Simulation summary

## NaPS2 (space group Cc)
r²SCAN results
reciprocal of the direction-averaged inverse hole effective mass: 1.129 m0
maximum zone-centre vibrational frequency of the computational cell: 533.0 cm^-1

## Sc2PBi (space group P63/mmc), +0.5% biaxial strain in the (11-20) plane
HISS results
near-Fermi-level density of states (DOS, window half-width ≈ 0.2 eV): 0.189 states/eV per atom
E_strained − E_unstrained: 0.598 meV/atom
average in-plane stress (tensile positive): 0.843 GPa

## PdPt2In3 (space group P-3m1)
HSE results
cell volume per atom: 18 Å³ per atom

## ε-Ag3Sn (space group Pmmn), ε_biax = +1% in the (001) plane
HSE results
near-Fermi-level density of states (DOS, window half-width ≈ 0.2 eV): 0.207 states/eV per atom
E_strained − E_unstrained: 1.476 meV/atom
average in-plane stress (tensile positive): 1.105 GPa

## YPb2 (space group Cmcm), -1.5% biaxial strain in the (100) plane
r²SCAN results
cell volume per atom: 28 Å³ per atom
experiment: unstrained YPb2 (Cmcm): volume = 27.77 Å³/atom (diffraction)

## CsRb3TeHI (space group Imm2)
r²SCAN results
a-axis lattice constant: 5.531 angstrom
lattice parameter b: 5.577 angstrom
c-axis lattice parameter: 19.57 angstrom
mass density: 3.547 g/cm3
average nearest-neighbor distance: 3.208 angstrom
shortest Te–neighbor distance in the first coordination shell: 3.608 angstrom

## Hg2STe (space group P3m1)
r²SCAN results
remark: without LO-TO splitting
ω_max(Γ): 265 cm^-1

## Cu2IrZn (space group P4/mmm)
r²SCAN results
E_form: -0.1 eV atom⁻¹